DFT results

compound; symmetry; system; method; remark; result; experiment
Mn2Fe2Ni3 intermetallic; Imm2; -; r2SCAN; -; total magnetic moment per atom 2.1 μB per atom; -
rubidium potassium mercury antimonide (RbKHgSb); P-6m2; -; PBEsol; -; calculated E_g 0.0 eV; -
orthorhombic OPb; -; [001] axis strained uniaxially by +0.8%; HSE06+D3; -; "a 6.039 angstrom; lattice parameter b 5.624 angstrom; lattice parameter c 4.740 angstrom; density ρ 9.210 g cm⁻³; average nearest-neighbor distance 2.218 angstrom; minimum first-shell coordination distance d_min of Pb 2.218 angstrom"; "OPb (Pbcm): a = 5.891, b = 5.489, c = 4.775 Å (diffraction, on the paper's own axes); unstrained OPb (β, orthorhombic (massicot), Pbcm): density 9.6 g/cm³"
NiRh2Al3 intermetallic; P-3m1; -; PET-OMat-S (machine-learned potential); -; volume 13 A^3/atom; -
CdHg3P8Si2Sn2; C2; -; vdW-DF-cx; doubtful: it includes the strain energy of another functional's geometry; formation enthalpy -0.1 eV/atom; -
GePtS2Te2; P-3m1; -; HSE06; -; calculated E_g 0.0 eV; -
niobium germanide (Nb7Ge); Pm-3; -; HSE06; -; "Poisson's ratio (Voigt–Reuss–Hill average) 0.317; longitudinal sound velocity v_l (polycrystalline) 5.794 km/s; polycrystalline shear wave velocity 3.001 km/s; Debye temperature (elastic) 384.8 K"; -
Hf3S5Se5Ti2; Cm; under biaxial strain of -2% in the (010) plane; HSE06+D3(BJ); -; calculated E_g 0.6 eV; -
S3Sn2Te; P3m1; [1-100] axis strained uniaxially by +3%; LDA; -; mean density of states in a window of roughly ±0.2 eV centred on E_F 0.256 states/eV per atom; -
C14H6Br2O2; P-1; at 2 GPa; PET-OMat-S+D3(BJ) (machine-learned potential); -; volume 10 A^3/atom; C14H6Br2O2 (P-1) at ambient pressure: volume 11.91 Å³/atom (100 K, diffraction)
InSc2Ni intermetallic; P4/mmm; -; MACE-MPA-0 (machine-learned potential); -; volume 19 A^3/atom; -
C4H9NO2Se; P-1; at 1.5 gigapascals; r²SCAN+D3(BJ); doubtful; directional harmonic mean hole mass ⟨1/m_h*⟩⁻¹ 2.277 m_0; -
gallium aluminum nitride (Ga5Al2N7); Imm2; ordered Imm2 structure with 48% unlike-atom pairs; PBEsol; -; formation enthalpy -0.9 eV/atom; -
PbSSe3Zn3; Pmm2; [010] axis strained uniaxially by +1.5%; r2SCAN; doubtful; directional harmonic mean hole mass ⟨1/m_h*⟩⁻¹ 0.481 m_0; -
strontium nickel oxide (Sr3Ni2O5); Cmmm; -; LDA; -; "mean density of states in a window of roughly ±0.2 eV centred on E_F 0.755 states/eV per atom; spin polarization P close to the Fermi level -34.12 %; maximum site-projected spin moment 0.185 μB"; -
Mo2ReS4Se2; Cm; at 1 gigapascals; r²SCAN+D3(BJ); -; "maximum first-shell Mo–neighbour separation r_max 2.526 angstrom; relative change in volume ΔV/V_0 -2.421 %"; -
copper vanadium oxide (Cu3VO4); I-42m; -; PBEsol; doubtful: the gap is so narrow that the bands may be crossed or inverted; calculated E_g 0.1 eV; optical gap 1.17 eV (roughly, at an unstated temperature, by diffuse reflectance, on a powder)
laitakarite (Bi4Se3); R-3m; [0001] axis strained uniaxially by +2.4%; r²SCAN+D3(BJ); -; volume 31 A^3/atom; unstrained Bi4Se3 (R-3m): volume 30.08 Å³/atom (diffraction)
AgAs2In3Te2; P-4m2; applied [001]–[100] shear of +1.5%; OFR2; -; "E(ε) − E(0) 0.488 meV/atom; shear stress component 0.345 GPa"; -
AsC2CuMn4; P-6m2; constrained to the Mn4AuC2As lattice; r2SCAN; -; "mean density of states in a window of roughly ±0.2 eV centred on E_F 0.443 states/eV per atom; spin polarization P close to the Fermi level -15.09 %; G_Hill 55.16 GPa; Hill-averaged Young's modulus 139.2 GPa; elastic constant C11 205.7 GPa; elastic constant C12 82.48 GPa"; -
Cs2I6Se; Fm-3m; -; HSE06; -; calculated E_g 1.5 eV; -
Au3Cu3P2S8; P1; -; PBEsol; doubtful; directional harmonic mean hole mass ⟨1/m_h*⟩⁻¹ 1.437 m_0; -
manganese tin germanide (MnSnGe); I4mm; parallel spin configuration; rMS-RPBEl; -; "mean density of states in a window of roughly ±0.4 eV centred on E_F 0.481 states/eV per atom; spin polarization P close to the Fermi level -15.94 %; maximum site-projected spin moment 2.906 μB"; -
S2SeTeW2; Imm2; -; r²SCAN-L; -; mean density of states in a window of roughly ±0.4 eV centred on E_F 0.492 states/eV per atom; -
In2CuMnS4; Amm2; -; PBEsol; -; total magnetic moment per atom 0.5 μB per atom; -
aluminum hafnium tantalum oxide (AlHfTaO6); P42nm; -; MACE-MPA-0 (machine-learned potential); -; formation enthalpy -3.3 eV/atom; -
Al3As2B3Sb4; P3m1; -; HISS; -; calculated E_g 0.0 eV; -
LaCu2Ga; R-3m; -; PET-OMat-S (machine-learned potential); -; softest optical mode frequency at q = 0 (negative if unstable) 85.27 cm^-1; -
SrCa3Hf4Sb8; R-3m; at 4 GPa; PBEsol; -; mean density of states in a window of roughly ±0.4 eV centred on E_F 0.251 states/eV per atom; -
C8H2F4Se4; C2/m; at 4.5 gigapascals; HSE06+D3; -; "a 9.593 angstrom; lattice parameter b 9.154 angstrom; lattice parameter c 5.987 angstrom; density ρ 3.105 g cm⁻³; average nearest-neighbor distance 1.430 angstrom; average distance from the Se site to its first coordination shell 1.615 angstrom"; -
TiNb3Ga4 intermetallic; Pmm2; -; r²SCAN+D3(BJ)-ATM; -; mean density of states in a window of roughly ±0.2 eV centred on E_F 0.382 states/eV per atom; -
ClCsGeO6; P312; -; PBEsol; -; volume 15 A^3/atom; -